DFT results

1. tetragonal Tl₂Ba₂CuO₆: r²SCAN+U mean atomic volume 16.1 Å3/atom; vs experiment: Tl2Ba2CuO6 (Cmce): volume 15.87 Å³/atom (diffraction)
2. ScZrCu₂ (space group Pm, monoclinic): r2SCAN mean atomic volume 17.4 Å3/atom
3. AgInSn (space group Cm, monoclinic): r2SCAN mean atomic volume 24.1 Å3/atom
4. Fr₃LaBi₂O₆ (space group P3̄m1, trigonal): r²SCAN+rVV10 mean atomic volume 24.4 Å3/atom
5. RhCu₂Sn₄ (space group R3̄m, rhombohedral): r2SCAN mean atomic volume 20.1 Å3/atom
6. ScZrNi₄In₂ (space group P6̄m2, hexagonal): r2SCAN mean atomic volume 15.8 Å3/atom
7. BaAl2As2 (space group P21/c): r²SCAN+rVV10 mean atomic volume 25.8 Å3/atom
8. CrGeRuO₆ (space group P4₂nm, tetragonal): r²SCAN+U mean atomic volume 10.0 Å3/atom
9. KCeCoSe₃ (space group Cmcm, orthorhombic): r²SCAN+rVV10 mean atomic volume 27.4 Å3/atom
10. RbFeBr₃ (space group C2/c, monoclinic): r²SCAN+U+rVV10 mean atomic volume 29.7 Å3/atom
11. Cu₃Ga₂ (space group C2/m, monoclinic): r2SCAN mean atomic volume 12.8 Å3/atom
12. NiAuGa₂Te₄ (space group I4̄, tetragonal): r²SCAN+rVV10 mean atomic volume 27.8 Å3/atom
13. FePd₄Zn (space group P4/mmm, tetragonal): r2SCAN mean atomic volume 14.3 Å3/atom
14. TaCoAu₂ (space group P4mm, tetragonal): r2SCAN mean atomic volume 16.0 Å3/atom
15. La₃(SeO₃)₄F (space group P6₃mc, hexagonal): r2SCAN mean atomic volume 18.3 Å3/atom
16. Li(N2H4)2(BH4) (space group Pca21): r²SCAN+rVV10 mean atomic volume 7.7 Å3/atom; vs experiment: volume 8.31 Å³/atom (298 K, diffraction)